DFT results

Within MACE-MPA-0 (machine-learned potential), TiMoRu2 [P4/mmm] (remark: without LO-TO splitting) is found to have a highest-frequency Γ mode without LO–TO splitting of 267 cm-1.
Within r2SCAN+rVV10, MgGeO2 [Cmc21, no. 36] is found to have a directionally averaged hole effective mass (harmonic mean) of 1.018 m0.
Within r2SCAN, a nanosheet of HfSSe (+3.2% uniaxial strain along a shortest lattice vector) (remark: doubtful) is found to have a conduction-band effective mass of 0.40 m0.
LiRuN [P63mc] (+2.4% biaxial strain in the (0001) plane) was studied in PBEsol, where its cell parameter a equals 3.238 angstrom, its unit-cell parameter c equals 8.367 angstrom, its crystal density equals 5.335 g/cc, its mean nearest-neighbour (NN) spacing equals 2.087 angstrom, its shortest Li–neighbor distance in the first coordination shell equals 2.433 angstrom and its first-shell Li bond distance (max.) equals 2.433 angstrom.
Within PET-OMat-S (machine-learned potential), In2Ga2SbAs3 [R3m, no. 160] is found to have a Hill-averaged shear modulus G_H of 24.18 GPa, a Hill Young's modulus E_H of 61.94 GPa, an elastic stiffness constant C11 of 78.60 GPa, an elastic stiffness constant C12 of 30.69 GPa, an elastic stiffness constant C13 of 27.60 GPa and an elastic stiffness constant C33 of 96.47 GPa.
Within rVV10, Sn2SSe [Amm2] (at 1 GPa) is found to have a cell parameter a of 4.239 angstrom, a b of 4.216 angstrom, a unit-cell parameter c of 11.70 angstrom, a crystal density of 5.537 g/cc, a mean nearest-neighbour (NN) spacing of 2.691 angstrom and a shortest Sn–neighbor distance in the first coordination shell of 2.621 angstrom.
Within PBEsol, Ta2NbV3N6 [P-6, no. 174] (+3% biaxial strain in the (0001) plane, other dimensions held) is found to have a calculated E_gap of 0.00 eV.
LiCoPO4 [I-4, no. 82] was studied in MS2, where its calculated E_gap equals 2.78 eV. When LiCoPO4 (Pnma) is measured, the optical gap is 4.6 eV (powder, main absorption edge in diffuse reflectance).
Within LDA, rutile TiO2 [P42/mnm, no. 136] is found to have an incompressibility of 246 GPa. As measured, it has a bulk modulus of 206 GPa (rutile).
Within PBE0+D4, ordered Ga0.75Al0.25As [P-4m2, no. 115] (-1% biaxial strain in the (001) plane) is found to have a calculated E_gap of 2.28 eV. Experiment gives Ga0.75Al0.25As (alloy, F-43m) a band gap of 1.81 eV (film, 300 K, direct, reflectivity).
Within PBEsol, NiCuAl3 [P3m1, no. 156] is found to have a mean density of states in a window of roughly ±0.2 eV centred on E_F of 0.203 states/eV per atom.
WTaS4 [P-6m2, no. 187] (at 1.5 GPa) was studied in rev-vdW-DF2, where its volume equals 18.1 A^3/atom.
CdI2-type PdTe2 (+2% uniaxial strain along [1-100]) was studied in r2SCAN, where its mean density of states in a window of roughly ±0.2 eV centred on E_F equals 0.461 states/eV per atom, its strain energy equals 2.374 meV/atom and its applied uniaxial stress (σ > 0 for tension) equals 1.375 GPa.
TaP4 [P4/mmm] was studied in PBE (remark: doubtful), where its mean density of states in a window of roughly ±0.4 eV centred on E_F equals 0.370 states/eV per atom.
MoOS [F-43m, no. 216] (+1.8% shear strain between [001] and [110]) was studied in PET-OMat-S (machine-learned potential) (remark: without LO-TO splitting), where its highest-frequency Γ mode without LO–TO splitting equals 394 cm-1.
PbSiC2 [P-4m2, no. 115] was studied in PBE, where its volume equals 14.1 A^3/atom.